First-principles data

Within SCAN+rVV10, C<sub>12</sub>H<sub>12</sub>O<sub>4</sub> (C2/m) (pressurized to 4.5 GPa) is found to have an average volume per atom of 7 A^3/atom. Measurements on C12H12O4 (C2/m) at ambient pressure find a volume of 9.20 Å³/atom (293 K, diffraction). Within LDA, Co2Ag3Al3 (P4/mmm) (at 10 GPa) is found to have an average volume per atom of 13 A^3/atom. RuCo<sub>2</sub>AgCu<sub>4</sub> (R-3m) was studied in SevenNet-0 (machine-learned potential), where its average volume per atom equals 13 A^3/atom. Within HSE06, LiMgPtPb (F-43m) is found to have an average volume per atom of 18 A^3/atom. Within PET-MAD-S 1.6 (machine-learned potential), TiPt<sub>2</sub>Al (P4/mmm) (-1% equibiaxial strain in (001)) is found to have an average volume per atom of 15 A^3/atom. Within r²SCAN, SnCd<sub>3</sub>Se<sub>4</sub> (I4/mmm) (-1% equibiaxial strain in (001)) is found to have an average volume per atom of 24 A^3/atom. CSe<sub>2</sub> (carbon diselenide) (Pbcn) (pressurized to 3 GPa) was studied in r2SCAN+D3(BJ), where its average volume per atom equals 24 A^3/atom. Within r2SCAN+rVV10, Zr<sub>2</sub>AgNiCu<sub>2</sub>In<sub>2</sub> (P-4m2) is found to have an average volume per atom of 17 A^3/atom. Within HSE03, L12 Cu<sub>3</sub>Ag is found to have an average volume per atom of 14 A^3/atom. Within SevenNet-0 (machine-learned potential), Ca<sub>2</sub>CdO<sub>2</sub>I<sub>2</sub> (C2/m) is found to have an average volume per atom of 25 A^3/atom. Within rev-vdW-DF2, VAsO<sub>5</sub> (vanadyl arsenate) (P4/nmm) is found to have an average volume per atom of 13 A^3/atom. As measured, VAsO5 (P21/c) has a volume of 11.92 Å³/atom (298 K, diffraction). Within SevenNet-l3i5 (machine-learned potential), MoIrNi (P21/m) (-0.5% biaxial strain in the (001) plane) (remark: doubtful: it relaxed to a cell whose proportions differ from the given one's by over 8%) is found to have an average volume per atom of 14 A^3/atom. Within PBEsol, GdCo<sub>2</sub>Ge<sub>2</sub> (I4/mmm) is found to have an average volume per atom of 15 A^3/atom. Within BEEF-vdW, Mo<sub>2</sub>Ag<sub>2</sub>NiAl<sub>3</sub> (P4mm) is found to have an average volume per atom of 16 A^3/atom. Within MACE-MPA-0 (machine-learned potential), Mg<sub>2</sub>Zn<sub>2</sub>TeS<sub>3</sub> (Cm) is found to have an average volume per atom of 24 A^3/atom. Na<sub>2</sub>O (sodium oxide) (Fd-3m) (-1% equibiaxial strain in (111)) was studied in HSE06, where its average volume per atom equals 40 A^3/atom. Measurements on unstrained Na2O (Fm-3m) find a volume of 14.25 Å³/atom (diffraction).